Computed values

crystal, symmetry, case, measured, method, remark, calculated minimum direct band gap [eV]
Hg1 Mg3 S1 Te3, "Pmm2, orthorhombic", under uniaxial strain of -1% in the [100] direction, -, DFT (PBEsol), -, 1.052
macedonite (lead(II) titanate), -, biaxially strained by -1% in the (001) plane, -, RPBE, -, 2.622
Al1 As1 In1 P1, "P3m1, trigonal", biaxially strained by -1.6% in the (0001) plane, -, GW (G₀W₀@LDA), -, 0.850
GeSi2, C2/c, -, -, GFN1-xTB (tight binding), -, 0.430
Mo1 S8 W3, "P-6m2, hexagonal", +0.75% shear deformation between [1-100] and [0001], "Mo0.25W0.75S2 (alloy, P63/mmc): band gap 2.27 eV (1 layer, 300 K, scanning tunnelling spectroscopy)", DFT (PBEsol), -, 1.528
Hf1 O6 Zr2, "C2, monoclinic", under uniaxial strain of +2.4% in the [100] direction, -, GLLB-SC, -, 8.568
Mo1 O6 Pb1 Sn1, "P312, trigonal", -, -, HSE06@PBE, -, 2.022
Cd1 Hg2 Se1 Te2, "P3m1, trigonal", +1.8% shear deformation between [1-100] and [11-20], -, HSE06 hybrid DFT, doubtful: the gap is so narrow that the bands may be crossed or inverted, 0.150
Al1 N2 Y1, "P3m1, trigonal", -, -, DFT (PBE), -, 2.507
BePbF4, Pnma, -, -, HSE06@PBE, -, 6.637
Ge3 O9 Sb2, -, 2D slab, -, PBE0@PBE, -, 6.387
Ga3 In1 O6, "R3, rhombohedral", biaxially strained by +2% in the (0001) plane, "In0.5Ga1.5O3 (alloy, monoclinic beta-Ga2O3 type (dominant), C2/m): band gap 4.55 eV (film)", WC, -, 2.001